{"compound": "half-Heusler HfRuSb", "system": "(110) surface plane, thickness t = 8.8 Å", "method": "PET-OMat-S (machine-learned potential)", "specific surface energy [J/m²]": 1.28}
{"compound": "AgLaZn2", "space_group": "#225", "system": "(110) surface plane, thickness t = 7.2 Å", "method": "TM", "remark": "doubtful: it includes the strain energy of another functional's geometry", "specific surface energy [J/m²]": 1.15}
{"compound": "cubic CdCl3Cs", "space_group": "#221", "system": "V_Cs^{×} defect, calculated in a cell of 40 atoms", "method": "PBE0", "remark": "doubtful", "cell spin magnetic moment [μB]": 1}
{"compound": "ordered Cd0.75Hg0.25Te", "space_group": "#156", "system": "(11-20) surface plane, thickness t = 9.2 Å", "method": "HISS", "calculated minimum direct band gap [eV]": 2.362, "experiment": "Cd0.75Hg0.25Te (alloy, F-43m): optical gap 1.03 eV (film, electrodeposited, annealed at 300 C, optical absorption)"}
{"compound": "TaW3Mo2", "space_group": "P4/mmm", "system": "Bi substituting for W (next to 4 Mo and 4 W), 1 in 12", "method": "HISS", "DOS within ~0.4 eV of EF [states/eV per atom]": 0.404}
{"compound": "Ag5Se4", "space_group": "#87", "system": "(001) surface plane, thickness t = 8.6 Å", "method": "r2SCAN meta-GGA", "remark": "doubtful", "DOS within ~0.2 eV of EF [states/eV per atom]": 0.356}
{"compound": "CoNiB", "space_group": "Fdd2", "method": "r2SCAN meta-GGA", "DOS within ~0.4 eV of EF [states/eV per atom]": 0.796}
{"compound": "Fe2Ir9Rh", "space_group": "#123", "system": "V_Rh^{×} defect, calculated in a cell of 48 atoms", "method": "r2SCAN+rVV10", "remark": "doubtful", "cell spin magnetic moment [μB]": 26.93}
{"compound": "Cu3NiPt2", "space_group": "#141", "system": "(001) surface plane, thickness t = 11.0 Å", "method": "DFT (PBEsol)", "work function [eV]": 5.38}
{"compound": "MgMnBi2S4Cl2", "space_group": "C2/m", "system": "(010) surface, 5.7 Å film", "method": "r2SCAN+rVV10", "remark": "not the ground state", "maximum local spin moment [μB]": 4.484}
{"compound": "PbBiO2Cl", "space_group": "Cmcm", "method": "DFT (PBEsol)", "calculated minimum direct band gap [eV]": 1.989, "experiment": "optical gap 2.45 eV (at an unstated temperature, by diffuse reflectance, on a powder)"}
{"compound": "ordered InP0.6As0.4", "space_group": "#5", "system": "(100) surface plane, thickness t = 14.1 Å", "method": "r2SCAN meta-GGA", "specific surface energy [J/m²]": 0.94}
{"compound": "BiSe4Tl5", "space_group": "#12", "system": "(010) surface plane, thickness t = 8.6 Å", "method": "r2SCAN meta-GGA", "remark": "doubtful: it includes the strain energy of another functional's geometry", "specific surface energy [J/m²]": 0.27}
{"compound": "ordered Cd0.4Hg0.2Zn0.4S", "space_group": "#8", "method": "PET-OMat-S (machine-learned potential)", "incompressibility [GPa]": 58}
{"compound": "AlCrMnTi", "space_group": "#216", "system": "(110) surface plane, thickness t = 6.3 Å", "method": "PBEsol+DMFT", "calculated VBM–CBM gap [eV]": 0.00}
{"compound": "CoFe3Si4", "space_group": "#146", "system": "Si_Co^{×} defect, 32-site supercell, all Δμ = 0 relative to the elemental phases", "method": "SevenNet-l3i5 (machine-learned potential)", "formation energy [eV]": 1.66}
{"compound": "HfLaN3Nb", "space_group": "#11", "system": "V_Nb^{×} defect, 24-site supercell, all Δμ = 0 relative to the elemental phases", "method": "DFT (PBEsol)", "formation energy [eV]": 3.47}
{"compound": "MnRu7Si4", "space_group": "#9", "system": "long dopant–dopant distance", "method": "HSE06 hybrid DFT", "remark": "doubtful: it includes the strain energy of another functional's geometry", "pair interaction energy E_int (negative values indicate attraction) [eV]": -0.079}
{"compound": "Pd2SiY", "space_group": "#194", "system": "(10-10) surface plane, thickness t = 11.0 Å", "method": "SCAN+rVV10", "work function [eV]": 3.51}
{"compound": "O2Pb", "space_group": "#12", "system": "(001) surface plane, thickness t = 8.4 Å", "method": "MACE-MPA-0 (machine-learned potential)", "specific surface energy [J/m²]": 0.67}
{"compound": "PbSSnTe", "space_group": "#47", "method": "DFT (PBEsol)", "isotropic shear modulus μ (Hill approximation) [GPa]": 29.18, "VRH-averaged elastic modulus E [GPa]": 73.85, "highest Γ-point phonon frequency of the simulation cell [cm-1]": 122.4, "Poisson's ratio (Hill)": 0.266, "longitudinal acoustic velocity (polycrystalline average) [km/s]": 3.610, "shear sound speed (polycrystalline) [km/s]": 2.040}
{"compound": "Zr4C2TeSe", "space_group": "P-6m2", "system": "(11-20) surface, 8.7 Å film", "method": "r2SCAN meta-GGA", "DOS within ~0.2 eV of EF [states/eV per atom]": 0.550}
{"compound": "BaGaAl", "space_group": "P4/nmm", "system": "In substituting for Ga, 1 in 8", "method": "r2SCAN+D3(BJ)-ATM", "ΔE_sub [eV]": 0.18}
{"compound": "Cd2MgSeTe2", "space_group": "#156", "system": "H_i^{×} defect, 36-site supercell, all Δμ = 0 relative to the elemental phases", "method": "DFT (PBEsol)", "formation energy [eV]": 1.49}
{"compound": "LaPdPt2Si2", "space_group": "#12", "method": "MGGAC", "DOS within ~0.4 eV of EF [states/eV per atom]": 0.453}
{"compound": "HoAu2In", "space_group": "Fm-3m", "method": "HSEsol", "magnetic moment [Bohr magnetons per atom]": 0.84}
{"compound": "InO3Y", "space_group": "#62", "system": "(001) surface plane, thickness t = 10.9 Å", "method": "HSE06 hybrid DFT", "ionization energy [eV]": 6.46}
{"compound": "Au2Ti", "space_group": "#139", "method": "HSE06 hybrid DFT", "DOS within ~0.4 eV of EF [states/eV per atom]": 0.316, "spin polarisation in the vicinity of the Fermi level [%]": 30.37, "maximum local spin moment [μB]": 0.732}
{"compound": "Al8CoIrPt4", "space_group": "#12", "method": "r2SCAN meta-GGA", "Co–neighbour distance averaged over the 14 closest atoms [Å]": 2.734, "Ir–neighbour distance averaged over the 14 closest atoms [Å]": 2.763}
{"compound": "Pb3SeSn2Te4", "space_group": "#139", "method": "HSE06 hybrid DFT", "mean atomic volume [Å³/atom]": 32.6}
{"compound": "Co2CrIr", "space_group": "#63", "method": "N12", "DOS within ~0.2 eV of EF [states/eV per atom]": 1.067, "spin polarisation in the vicinity of the Fermi level [%]": 5.87, "maximum local spin moment [μB]": 0.383}
{"compound": "Fe4Pt3Ni7", "space_group": "P4/mmm", "system": "Co substituting for Fe (site 2 of 2), 25% Co", "method": "PBEsol+DMFT", "largest persistent d-electron local moment in the paramagnet [μB]": 2.452, "largest unscreened (instantaneous) d-shell local moment [μB]": 2.728}